{"compound": "B3 titanium monocarbide", "experiment": "TiC (Fm-3m): volume = 10.13 Å³/atom (diffraction)", "method": "PET-MAD-S 1.6 (machine-learned potential)", "average volume per atom [Å3/atom]": 13.1}
{"compound": "Ga₃InN₄", "space_group": "P4̄m2, No. 115", "system": "+2.4% biaxial strain in the (001) plane", "method": "GGA-PBEsol", "average volume per atom [Å3/atom]": 12.5}
{"compound": "AgNiCu₂", "space_group": "F4̄3m, No. 216", "system": "at 10 GPa", "method": "GGA-PBEsol", "average volume per atom [Å3/atom]": 11.9}
{"compound": "niobium dioxide", "space_group": "Fm3̄m, No. 225", "experiment": "NbO2 (I41/a): volume = 11.59 Å³/atom (diffraction)", "method": "GGA-PBEsol", "average volume per atom [Å3/atom]": 10.3}
{"compound": "zinc blende aluminum antimonide", "experiment": "volume = 28.86 Å³/atom (diffraction)", "method": "PET-OMAD-S (machine-learned potential)", "average volume per atom [Å3/atom]": 29.1}
{"compound": "theta-Al2O3", "space_group": "C2/m", "system": "+1% biaxial strain in the (001) plane", "experiment": "unstrained Al2O3 (C2/m): volume = 9.37 Å³/atom (diffraction)", "method": "rigid-ion Morse (force field)", "average volume per atom [Å3/atom]": 9.0}
{"compound": "Zn₂SrGe₂", "space_group": "I4/mmm, No. 139", "system": "-2% uniaxial strain along [100]", "method": "r²SCAN", "average volume per atom [Å3/atom]": 20.1}
{"compound": "CaSbCl", "space_group": "Fmmm, No. 69", "method": "DFT-LDA", "average volume per atom [Å3/atom]": 25.5}
{"compound": "ScInN₂", "space_group": "P4/mmm, No. 123", "method": "PET-MAD-S 1.6 (machine-learned potential)", "average volume per atom [Å3/atom]": 12.0}
{"compound": "TiMoS3", "space_group": "P21/m", "system": "-1.5% biaxial strain in the (001) plane", "method": "MACE-MPA-0 (machine-learned potential)", "average volume per atom [Å3/atom]": 16.6}
{"compound": "Cd₂PI", "space_group": "R3m, No. 160", "system": "+2% uniaxial strain along [1-100]", "method": "DFT-LDA", "average volume per atom [Å3/atom]": 29.7}
{"compound": "AlGeSiO₆", "space_group": "P2, No. 3", "system": "-0.8% biaxial strain in the (001) plane", "method": "DFT-LDA", "average volume per atom [Å3/atom]": 15.7}
{"compound": "CdY₂Se₄", "space_group": "P3m1, No. 156", "system": "at 1 GPa", "method": "SevenNet-0 (machine-learned potential)", "average volume per atom [Å3/atom]": 33.7}
{"compound": "ZnHf₃", "space_group": "Pmm2, No. 25", "method": "GGA-PBEsol", "average volume per atom [Å3/atom]": 19.7}
{"compound": "rock-salt BaS", "space_group": "Fm-3m", "system": "at 2 GPa", "experiment": "BaS (Fm-3m) at ambient pressure: volume = 32.58 Å³/atom (diffraction)", "method": "revTPSS", "average volume per atom [Å3/atom]": 31.6}
{"compound": "Pt₂SiGe", "space_group": "Pmc2₁, No. 26", "system": "+0.5% biaxial strain in the (001) plane", "method": "GGA-PBE", "average volume per atom [Å3/atom]": 16.2}
{"compound": "SnBaCO", "space_group": "P3m1, No. 156", "system": "at 2 GPa", "method": "GGA-PBE", "average volume per atom [Å3/atom]": 21.3}
{"compound": "In₂Mn₃Re₃C₂", "space_group": "P4̄m2, No. 115", "method": "GGA-PBEsol", "remark": "not the ground state", "average volume per atom [Å3/atom]": 13.0}
{"compound": "SnSrO₂", "space_group": "P4mm, No. 99", "method": "PBEsol+D3(BJ)", "remark": "doubtful: it relaxed to a cell whose proportions differ from the given one's by over 8%", "average volume per atom [Å3/atom]": 15.6}
{"compound": "NbTaN₂", "space_group": "Imm2, No. 44", "method": "MACE-MPA-0 (machine-learned potential)", "average volume per atom [Å3/atom]": 10.9}
{"compound": "CuBr", "space_group": "Pa-3", "experiment": "CuBr (F-43m): volume = 23.09 Å³/atom (diffraction)", "method": "GGA-PBE", "average volume per atom [Å3/atom]": 21.2}
{"compound": "Al₄P₃As", "space_group": "Amm2, No. 38", "method": "GGA-PBE", "average volume per atom [Å3/atom]": 21.5}
{"compound": "2H-silver cobalt oxide", "method": "GGA-PBE", "average volume per atom [Å3/atom]": 11.2}
{"compound": "Ru₂WZr₃Si₃", "space_group": "Amm2, No. 38", "system": "+0.5% biaxial strain in the (100) plane", "method": "MACE-MPA-0 (machine-learned potential)", "average volume per atom [Å3/atom]": 16.3}